First-principles data

tetragonal BaCu2O2 (I4_1/amd) by r2SCAN+U -> bulk modulus K 76 GPa
HBO2 (P21) by r2SCAN -> bulk modulus K 81 GPa
tetragonal CaTi2NbIn2 (P4/mmm) by r2SCAN -> formation energy from the elements -0.29 eV per atom
Ba4PtBi2 (I-42d), (101) surface by r2SCAN+rVV10 (remark: may be polar) -> surface energy σ 0.62 J m-2
scheelite-type calcium molybdate by HSE06 -> calculated minimum direct band gap 5.07 eV, theoretical density 4.22 g cm⁻³, energy above the convex hull of competing phases -148 meV per atom [experimental value: band gap = 4.5 eV (tetragonal scheelite, single crystal, optical absorption), density = 4.23 g/cm³ (powellite)]
cubic Sr4TiTa3O12 (Im-3m) by r2SCANh -> formation energy from the elements -3.23 eV per atom
orthorhombic strontium cyanamide (Pnnm) by r2SCAN -> calculated minimum direct band gap 4.44 eV
orthorhombic TiCuGe (Pnma) by r2SCAN+rVV10 -> spin polarization of the current (negative for minority spin) 0.00 %, root-mean-square band velocity at EF 2.48 10⁵ m/s, minimum directional plasma frequency 2.19 eV, ρλ figure of merit 19.5 10⁻¹⁶ Ω m², best-axis ρλ product 13.6 10⁻¹⁶ Ω m², (ρλ)_max (worst axis) 25.6 10⁻¹⁶ Ω m²
orthorhombic BeGa2GeN4 (Pmn2_1) by HSE06 -> calculated bandgap energy 4.01 eV
cubic copper tantalum telluride (P-43m), temperature: 300, bands: hse06, carriers: holes, doping: 19 by AMSET without the carriers' screening of phonons (r2SCAN's bands fitted to HSE06's, with spin-orbit coupling) -> S (AMSET, p = 10¹⁹ cm⁻³, T = 300 K) 261 μV/K
orthorhombic YP3N6 (Fdd2), temperature: 300 by Boltzmann equation in r2SCAN -> directionally averaged lattice contribution to the thermal conductivity at 300 K (DFT, r2SCAN) 10.0 W/m-K, lowest principal lattice thermal conductivity at 300 K from the phonon Boltzmann equation with r2SCAN force constants 8.74 W/m-K, κL,max/κL,min at 300 K (r2SCAN, BTE) 1.30, mean ratio of phonon line width to phonon frequency at 300 K (DFT-BTE, r2SCAN) 1.10 %, wave-like tunneling fraction of the lattice thermal conductivity at 300 K from the Boltzmann transport equation with r2SCAN 6.00 %
monoclinic B3O2F5 (P2_1/c) by r2SCAN -> mean atomic volume 11.8 Å³ per atom
rhombohedral LiZnSCl (R3m) by r2SCAN -> formation energy from the elements -1.46 eV per atom
orthorhombic CsBi (P2_12_12_1) by r2SCAN+rVV10 -> calculated bandgap energy 0.52 eV
triclinic SrMgMo4O14 (P-1) by r2SCAN -> theoretical density 3.87 g cm⁻³, energy above the convex hull of competing phases 48 meV per atom, E_coh 5.65 eV per atom
tetragonal Sn2GeSi (I-42d) by r2SCAN -> G-modulus 39 GPa, Young's modulus 97 GPa
rhombohedral Ta3W2B12 (R-3m) by a learned potential, harmonic, on a structure that the potential relaxed and DFT didn't -> lowest Γ-point optical phonon frequency from a machine-learned potential (negative if imaginary) 135 cm^-1, MLIP highest zone-center phonon frequency without the non-analytical correction 917 cm^-1, lowest phonon frequency at cell-doubling wavevectors from a machine-learning potential (negative if imaginary) 95 cm^-1, MLIP minimum phonon frequency ω_min (negative if imaginary, otherwise 0) 0 cm^-1, upper limit of the phonon spectrum predicted by an ML potential 929 cm^-1, mean phonon frequency ⟨ω⟩ (MLIP) 503 cm^-1
BaSn7S8 (Cm), temperature: 600, bands: hse06, carriers: holes, doping: 19 by AMSET without the carriers' screening of phonons (r2SCAN's bands fitted to HSE06's, with spin-orbit coupling) -> S (AMSET, p = 10¹⁹ cm⁻³, T = 600 K) 343 μV/K, p-type PF_max (AMSET, 600 K) 4.0 μW/(cm K²), p-type PF_max (AMSET, best axis, 600 K) 7.4 μW/(cm K²), p-type power factor anisotropy at 600 K (AMSET, best-axis peak over worst-axis value at the same doping) 8.4, ZT_max (p-type, T = 600 K, κph assumed) 0.21
tetragonal LaAlO (P4/nmm), (102) facet by r2SCAN -> surface energy σ 0.47 J m-2
tetragonal SrBiCoTiO6 (P4mm) by r2SCAN -> theoretical density 6.39 g cm⁻³, energy above the convex hull of competing phases 66 meV per atom, E_coh 5.37 eV per atom
hexagonal KNbSe2 (P6_3/mmc) by r2SCAN+rVV10 -> G-modulus 43 GPa, Young's modulus 106 GPa
monoclinic Ni7O8 (C2/m) by r2SCAN+U -> G-modulus 96 GPa, Young's modulus 245 GPa
Th3P4-type Th3Sb4 by r2SCAN -> formation energy from the elements -1.11 eV per atom
hexagonal FeWN2 (P6_3/mmc) by r2SCAN -> mean atomic volume 9.8 Å³ per atom